Simulation summary

crystal	symmetry	system	experimental value	functional	remark	volume per atom [A^3/atom]
carbon dioxide phase III	-	-	CO2 (Pa-3): volume = 14.82 Å³/atom (150 K, diffraction)	rVV10	doubtful: two programs disagree under rVV10	14.0
fcc argon	Fm-3m	at 2 GPa	-	r2SCAN+D3(BJ)	-	28.8
Sn3Ge3Se5Te	P4mm	+0.8% biaxial strain in the (001) plane	-	HSE06	-	26.4
Li2MoTe4	I-42m	at 2 GPa	-	rev-vdW-DF2	-	28.6
Ba5As3	P6_3/mcm	+1.5% biaxial strain in the (0001) plane	-	MACE-MPA-0 (machine-learned potential)	-	38.7
Li12As2BiP	Imm2	-3.6% uniaxial strain along [010]	-	PBEsol	-	16.2
SrZrTeO6	P312	at 6 GPa	-	r2SCAN	-	14.0
TiNbMoCu	Pmmm	+1% biaxial strain in the (001) plane	-	r2SCAN	-	15.7
Fe2NiRhGe8	Immm	-	-	SevenNet-l3i5 (machine-learned potential)	-	17.9
rock-salt tin arsenide	Fm-3m	-	-	MACE-MPA-0 (machine-learned potential)	-	23.9
La4PdO7	C2/m	-1% uniaxial strain along [001]	unstrained La4PdO7 (C2/m): volume = 15.51 Å³/atom (diffraction)	r2SCAN	-	15.4
Ti2Co3Al	Cmmm	-	-	EAM (force field)	-	14.0